compound	space group	system	method	calculated band gap Eg [eV]	expt.
monoclinic ordered Mg1.5Zn0.5SiO4	Cm	-	hybrid DFT (HSE06)	5.68	-
orthorhombic Hf2CoP	Amm2	-	PBEsol+DMFT	0.00	-
cubic PbTiF6	Fm-3m	-	DFT-PBEsol	3.87	-
monoclinic Ta2V4CN2	C2	-	DFT-PBEsol	0.00	-
manganese aluminum boride MAB phase	Cmmm	-	PBEsol+SOC	0.00	band gap 0 eV (metallic, no gap)
monoclinic MgBeCd4Se2Te4	C2	+2% [010] uniaxial strain, lateral dimensions fixed	hybrid DFT (HSE06)	1.68	-
monoclinic Ti2WAl3	P2/m	-	AM05	0.00	-
cubic Ca3PCl3	Pm-3m	-	TPSSh	2.60	-
tetragonal ordered Sn0.3Si0.7	I-4m2	(001) biaxial strain, ε∥ = -1.5%, ε⊥ = 0	hybrid DFT (HSE06)	0.00	-
tetragonal Pt3AuZn2	P4/mmm	-	DFT-PBEsol	0.00	-
monoclinic Rb2KTlCl4	P2/m	at the lattice parameters of Rb2KTlBr4	hybrid DFT (HSE06)	5.12	-
rhombohedral Ga4Al3P3Sb4	R3m	-	HISS	0.50	-
tetragonal TiTaWAl	P4mm	-	PBEsol+DMFT	0.00	-
Al2TeSe4	I4/m	-	GW (G₀W₀@HSE06)	2.75	-
tetragonal TiTaCu2Ge4	P4mm	-	hybrid DFT (HSE06)	0.00	-
α-quartz silica	-	sheared by +2.25% between the [1-100] and [0001] axes	RS-DDH	10.07	unstrained SiO2 (quartz, P3121): band gap 9.0 eV (approximate)